First-principles data

When tetragonal O2SnZn (P4mm, tetragonal) (under 2 GPa pressure) is calculated with rev-vdW-DF2 (remark: without LO-TO splitting), the highest zone-center phonon is 524 cm⁻¹. We ran SevenNet-l3i5 (machine-learned potential) on HfMoN2F2 (P-4m2) (remark: without LO-TO splitting) and found that its highest zone-center phonon is 588 cm⁻¹. When InCr2VO8 (C2/m) is calculated with PBE+U, the lattice constant a is 9.003 Å, the lattice constant b is 5.567 Å, the lattice constant c is 7.696 Å and the β of the conventional cell is 92.50 °. We ran r²SCAN on orthorhombic Ge2Si2TaTi (F222, orthorhombic) and found that its formation energy is -0.4 eV per atom. When monoclinic Al2As3GaInSb (P2_1, monoclinic) (under 3 GPa pressure) is calculated with PW91, the computed band gap is 0.8 eV. We ran PBEsol on wurtzite mercuric selenide (remark: without LO-TO splitting) and found that its highest zone-center phonon is 175 cm⁻¹. In experiments on HgSe (F-43m), the highest zone-centre phonon is 132 cm⁻¹ (far-infrared reflectivity). When orthorhombic Cd4SSe2Te (Pmm2, orthorhombic) ([100] axis strained uniaxially by -1.5%) is calculated with PBE (remark: doubtful: the gap is so narrow that the bands may be inverted), the hole mass (harmonic mean over directions) is 0.476 m_e. When γ-gallium(II) selenide (R3m, rhombohedral) (-0.75% equibiaxial strain in (0001)) is calculated with rVV10, the energy relative to the unstrained cell is 0.919 meV/atom and the mean in-plane stress, positive in tension is -0.779 GPa. When MnHgS2 (P3m1) is calculated with MACE-MPA-0 (machine-learned potential) (remark: not the ground state), the elastic constant C44 is 11.35 GPa. When orthorhombic GaS4V (Cmcm, orthorhombic) (+1.6% equibiaxial strain in (001)) is calculated with PBEsol, the volume is 21 Å³ per atom. We ran PBEsol on monoclinic GeSi5 (C2/m, monoclinic) (+2% [010] uniaxial strain, lateral dimensions fixed) and found that its energy relative to the unstrained cell is 4.406 meV/atom and its uniaxial stress, positive in tension is 3.397 GPa. We ran LDA on Al2AsN (P4/mmm) (-3% uniaxial strain along [100]) and found that its density of states within about 0.2 eV of the Fermi level is 0.145 states/eV per atom, its energy relative to the unstrained cell is 7.111 meV/atom, its uniaxial stress, positive in tension is -6.441 GPa and its mean Fermi velocity is 4.914 10⁵ m/s. We ran PET-OMat-S (machine-learned potential) on monoclinic Co3Ni2Si10 (C2/m, monoclinic) and found that its formation energy is -0.4 eV per atom. We ran PBEsol on tetragonal IrMoO9W (P4mm, tetragonal) and found that its formation energy is -1.5 eV per atom. When tetragonal C2TaW (P4/mmm, tetragonal) (ε_biax = +2.4% in the (001) plane, all other strains zero) is calculated with r²SCAN (remark: doubtful), the energy relative to the unstrained cell is 33.06 meV/atom. When GeSi2O6 (C222) (+1.6% biaxial strain in the (010) plane, other dimensions held) is calculated with PBEsol+D3(BJ) (remark: doubtful), the hole mass (harmonic mean over directions) is 4.667 m_e. When rhombohedral sodium nitrate (NaNO3) (R3m, rhombohedral) is calculated with PBEsol, the volume is 12 Å³ per atom. In experiments on NaNO3 (R-3c), the volume is 12.48 Å³/atom (293 K, diffraction). When SnZn3O4 (P3m1) (at 8 GPa) is calculated with PET-OMat-S (machine-learned potential), the volume is 13 Å³ per atom. When K4Br3Cl (Pm-3m) is calculated with PET-OMAD-S (machine-learned potential), the formation energy is -1.9 eV per atom. When monoclinic Bi2FeO6Ru (C2/m, monoclinic) (under 1.5 GPa pressure) is calculated with LAK, the density of states within about 0.2 eV of the Fermi level is 0.264 states/eV per atom, the spin polarisation near the Fermi level is -98.21 % and the largest spin moment on one atom is 4.076 μB. We ran LDA on Cd5S4Se (Immm) and found that its volume is 20 Å³ per atom. When hexagonal AlC2MoTi2 (P6_3mc, hexagonal) (under 2.5 GPa pressure) is calculated with r²SCAN, the volume is 12 Å³ per atom. We ran PBE on Sr2HfMnO6 (P4/mmm) (-2% uniaxial strain along [001]) (remark: not the ground state) and found that its computed band gap is 0.0 eV. We ran PET-MAD-S 1.6 (machine-learned potential) on orthorhombic Ge2O8SnW (Cmm2, orthorhombic) and found that its lowest optical phonon at the zone centre (negative if imaginary) is 137.0 cm⁻¹. We ran r²SCAN on monoclinic Cd2S3Te3Zn4 (Cm, monoclinic) and found that its lattice constant a is 13.85 Å, its lattice constant b is 4.182 Å, its lattice constant c is 11.81 Å, its density is 5.190 g/cm³, its mean distance to the nearest neighbour is 2.462 Å and its β of the conventional cell is 115.5 °. We ran PET-OMat-S (machine-learned potential) on Cd2Hg2ZnTe5 (Imm2) and found that its volume is 35 Å³ per atom. When orthorhombic CNbSi (Fdd2, orthorhombic) (under 1.5 GPa pressure) is calculated with PET-OMAD-S (machine-learned potential), the volume is 12 Å³ per atom. We ran PBEsol on rhombohedral ordered Zn3P0.5As1.5 (R-3m, rhombohedral) and found that its density is 5.577 g/cm³, its mean distance to the nearest neighbour is 2.461 Å, its lattice constant a is 8.106 Å, its lattice constant c is 10.17 Å and its mean distance from the Zn site to its 4 nearest neighbours is 2.503 Å. When monoclinic ordered Ge0.25Si0.75O2 (C2/m, monoclinic) is calculated with PBE, the volume is 8 Å³ per atom. We ran SevenNet-l3i5 (machine-learned potential) on trigonal CdHg3Se6Zn2 (P3m1, trigonal) and found that its shear modulus (Hill average) is 14.25 GPa, its Young's modulus (Hill average) is 38.75 GPa, its elastic constant C11 is 63.59 GPa, its elastic constant C12 is 38.08 GPa, its elastic constant C13 is 32.36 GPa and its elastic constant C33 is 82.35 GPa. We ran MACE-MPA-0 (machine-learned potential) on Ti2MoN3 (Immm) and found that its bulk modulus is 291 GPa. We ran r²SCAN on ferroelectric lithium tantalate (R3c, rhombohedral) (-2.4% equibiaxial strain in (11-20)) and found that its computed band gap is 4.4 eV. Experiment gives unstrained LiTaO3 (R3c) a band gap of 4.7 eV.